DFT results

C₆H₆O₇ (space group P2₁2₁2₁), pressure: 1.5 GPa; r2SCAN+D3(BJ); computed E_gap: 4.85 eV
CsZnCoH₆ (space group P312), pressure: 3 GPa; optB86b-vdW; computed E_gap: 1.62 eV
C3Br5AuClN (space group P21/m); MS-B86bl (remark: doubtful: the cell's symmetry or starting geometry may have kept it from a lower structure); computed E_gap: 3.05 eV
ZrO2 (space group Pbcn); DD-RSH-CAM; computed E_gap: 7.01 eV; vs measured: ZrO2 (P21/c): band gap 5.5 eV